{"compound": "ordered SnSe0.5Te0.5", "space_group": "C2/m", "system": "nanosheet, 2 monolayers", "method": "r2SCAN+rVV10", "E_vac − E_VBM [eV]": 4.4}
{"compound": "titanium", "space_group": "Im-3m", "method": "DFT (r2SCAN)", "average volume per atom [Å³ per atom]": 17, "experiment": "volume = 17.68 Å³/atom (298 K, diffraction)"}